First-principles data

PBE+D3(BJ) gives a two-dimensional structure of monoclinic GeP (C2/m, no. 12) (1-layer) a calculated direct band gap of 1.768 eV. In experiments on bulk GeP (C2/m), the band gap is 0.9 eV.